Computed values

HSE06+D3 predicts that GaS9SbTb4 (space group Aea2, #41) has a formation energy of -1.85 eV per atom. r2SCAN+D4 predicts that tetrapotassium hexaniobate (space group Pna21, #33) (remark: the highest polar mode's) has a TO phonon at Γ of 923 cm⁻¹. PBEsol predicts that In3Ru (space group P42/mnm, #136) has a lattice constant a of 6.983 Å and a lattice constant c of 7.234 Å. In the lab, it shows a = 6.995, c = 7.236 Å (powder X-ray diffraction). r2SCAN+U+rVV10 with independent particles and G0W0's gap, at 589 nm gives orthorhombic copper metagermanate (space group Pmma, #51) (cell and atomic positions from r²SCAN+U+rVV10) a refractive index of 1.94 and a birefringence of 0.152.